First-principles data

We ran r2SCAN meta-GGA on YZr3N4 (space group No. 65) and found that its modulus of rigidity is 160 GPa and its E is 393 GPa. We ran r2SCAN+U on TiV15O24 (space group No. 1) and found that its modulus of rigidity is 92 GPa and its E is 243 GPa. We ran at 0 K, r2SCAN+rVV10 on Zn2SnGeP4 (space group No. 82) and found that its largest linear electro-optic coefficient at constant strain is 2.80 pm/V, its maximum clamped electro-optic figure of merit n³r is 95.8 pm/V and its maximum clamped electro-optic figure of merit n³r/ε (ε along the field) is 7.69 pm/V. We ran r2SCAN meta-GGA on AgGa2AsSe2 (space group No. 119) and found that its crystal density is 5.49 g/cc, its energy relative to competing phases is 23 meV per atom and its atomization energy per atom is 3.23 eV per atom. We ran r2SCAN meta-GGA on the (110) surface of YBi3O6 (space group Ia-3) and found that its γ_surf is 0.4 J m-2. When Hf2Ge (space group P63/mmc) is calculated with r2SCAN+rVV10, the bulk elastic modulus is 136 GPa. When Al2Ge2O7 (space group No. 15) is calculated with HSE06 hybrid DFT, the lattice thermal conductivity along the most conductive direction at 300 K from the Boltzmann transport equation with HSE06 is 13.09 W m-1 K-1. We ran r2SCAN+U on O3-potassium chromite and found that its theoretical band gap is 3.2 eV. We ran strained cells' stresses (r2SCAN+rVV10) on Mg2AsN3 (space group No. 36) and found that its longitudinal (P-wave) modulus fed into AMSET is 246 GPa. We ran r2SCAN with the coupling to phonons on Mo2Ga2C (space group No. 194) and found that its γ (r2SCAN) is 5.32 mJ/(mol K²). We ran BSE on r2SCAN on Sr3V2O8 (space group R-3m) and found that its linear dichroism in O K-edge XAS is 1.51 Mb and its BSE core-exciton binding energy of the first O K-edge peak is 2.9 eV. We ran HSE06 hybrid DFT on CuMg2GaSe4 (space group I-4) and found that its theoretical minimum direct energy gap is 2.21 eV. When CuCdAlTe3 (space group No. 8) is calculated with an independent-particle absorption spectrum (r2SCAN, shifted to HSE06's gap), the theoretical absorption onset relative to the band gap is 0.26 eV, the Δn at 589 nm is 0.285 and the index of refraction at 589 nm is 3.16. Experimentally, Sr3Al2O6 (Pa-3) has a band gap of 6.3 eV. We ran PBE0 on Sr3Al2O6 (space group R-3) and found that its theoretical band gap is 5.7 eV. We ran HSE06 hybrid DFT on Cu2ZnSnTe3Se (space group No. 8) (temperature: 300) and found that its component of the lattice thermal conductivity tensor along c at 300 K (DFT-HSE06, BTE) is 6.14 W m-1 K-1. When HgBeTe2 (space group No. 122) is calculated with r2SCAN+rVV10, the crystal density is 6.94 g/cc, the energy relative to competing phases is 13 meV per atom and the atomization energy per atom is 2.69 eV per atom. We ran r2SCAN, at 300 K with vibrations on MgZn3Se4 (space group No. 215) and found that its r2SCAN volume at 300 K including vibrational effects is 23.81 A^3/atom. When NiTi2O2(PO4)2 (space group No. 14) is calculated with r2SCAN+U, the frequency of the highest optical mode at q = 0 neglecting LO–TO splitting is 1146 cm^-1. When Li2WS4 (space group I-42m) is calculated with vdW-DF-cx, the crystal density is 3.20 g/cc and the energy relative to competing phases is 151 meV per atom. We ran Boltzmann equation in the hybrid HSE06, with Mg's mass set to 195 on MgPt3O6 (space group No. 65) (temperature: 300, mass of: Mg, mass: 195.0) and found that its average lattice thermal conductivity at 300 K from the Boltzmann transport equation (HSE06, mass of one element changed) is 19.91 W m-1 K-1, its largest principal value of the HSE06 BTE lattice thermal conductivity tensor at 300 K after mass substitution on one element is 28.92 W m-1 K-1, its lattice thermal conductivity along the least conductive direction at 300 K (BTE, HSE06, atomic mass of one element changed) is 13.23 W m-1 K-1, its ratio of maximum to minimum directional lattice thermal conductivity at 300 K from the Boltzmann transport equation with HSE06 and a modified atomic mass for one element is 2.19, its mean lattice thermal conductivity κl at 300 K from HSE06 Boltzmann transport, with all elements monoisotopic and one assigned a different mass is 20.67 W m-1 K-1 and its mean relative phonon linewidth at 300 K (BTE, HSE06, one element's mass changed) is 0.94 %. When K3GdI6 (space group No. 5) is calculated with HSE06, on the structure from r2SCAN+rVV10, the ε_inf is 2.97. When V4AlSiC2 (space group P-6m2) is calculated with r2SCAN meta-GGA, the electrical resistivity due to phonon scattering at 300 K along the least resistive direction is 13.62 uOhm cm. We ran r2SCAN+D4 on YSb3Te6 (space group R3m) and found that its net magnetic moment μ is 0.0 μB/atom. In the lab, GeSe (Pnma) shows a thermal conductivity of 2.5 W/(m K) (300 K). When orthorhombic germanium monoselenide is calculated with Boltzmann equation in r2SCAN+rVV10, the proportion of κL due to wave-like phonon tunnelling at 300 K (Boltzmann equation, r2SCAN) is 3.00 %, the lattice thermal conductivity anisotropy κ_max/κ_min at 300 K (dispersion-corrected r2SCAN) is 6.38, the 300 K lattice thermal conductivity (LTC) in the lowest-κ direction from r2SCAN Boltzmann transport calculations is 1.41 W m-1 K-1, the average frequency-normalised phonon broadening at 300 K from r2SCAN including dispersion interactions is 1.0 % and the average lattice thermal conductivity at 300 K from the Boltzmann transport equation with r2SCAN is 4.69 W m-1 K-1.